Simulation summary

| crystal | space group | system | theory | remark | result | measured |
|---|---|---|---|---|---|---|
| GaAlN2 | P3m1 | Se substituting for N (site 3 of 6), 1 in 24 | SevenNet-0+D3(BJ) (machine-learned potential) | - | substitution energy 4.39 eV | - |
| MnFeNi | Pmmm | - | MEAM (force field) | - | shear modulus (Hill average) 62.10 GPa; Young's modulus (Hill average) 165.6 GPa; Poisson's ratio (Hill average) 0.333; longitudinal speed of sound in a polycrystal 5.586 km/s; transverse speed of sound in a polycrystal 2.793 km/s; elastic Debye temperature 409.9 K | MnFeNi (alloy, Fm-3m): shear modulus = 76.1 GPa (293 K) |
| (110) elemental tin surface | No. 225 | 8.4 Å film | GGA-PBEsol | - | computed band gap 0.00 eV | bulk Sn (α): band gap = 0.0 eV (300 K, direct) |
| W3MoO12 | No. 75 | Ta_W center (site 3 of 3), 1 in 6 | DFT-LDA | doubtful: it includes the strain energy of another functional's geometry | substitution energy -0.05 eV | - |
| (10-10) thallium monoselenide surface | No. 194 | 4.5 Å film | GGA-PBE | - | mean distance to the nearest neighbour 2.964 Å; distance between the film's outermost nuclei 2.067 Å; shortest distance between two atoms 2.964 Å | - |
| BiTaS4 | No. 8 | neutral V_Ta center, 36-atom cell | r²SCAN+D3(BJ)-ATM | - | density of states within about 0.4 eV of the Fermi level 0.190 states/eV per atom | - |
| (11-20) NiFe surface | No. 187 | 6.2 Å film | GGA-PBEsol | - | work function 4.37 eV | - |
| CdCl2-type cobalt dichloride | - | sheet, 4 layers | GGA-PBE | - | net magnetic moment 1.00 μB/atom | - |